Lattice constant a: theory against experiment

In3P2O8 (I-43d). Calculations give 11.17 Å with r²SCAN. Experiment gives 11.152 Å (293 K, diffraction).

GdPd3B (Pm-3m). Calculations give 4.276 Å with GGA-PBEsol. In the lab it is 4.146 Å (diffraction).

fluorite-type CoSi2 (Fm-3m). Calculations give 5.296 Å with HSE, 5.32 Å with MS2, 5.345 Å with optB86b-vdW, 5.359 Å with GGA-PBE, 5.29 Å with r2SCAN+D3, 5.382 Å with revPBE, 5.314 Å with r²SCAN and 5.293 Å with PBE0. Experiment gives 5.376 Å (fluorite type) and 5.365 Å.

LiBGeO4 (I-4). Calculations give 4.513 Å with GGA-PBEsol, 4.496 Å with r²SCAN, 4.499 Å with HSE and 4.551 Å with GGA-PBE. In the lab it is 4.501 Å, 4.502 Å (diffraction) and 4.508 Å (powder XRD).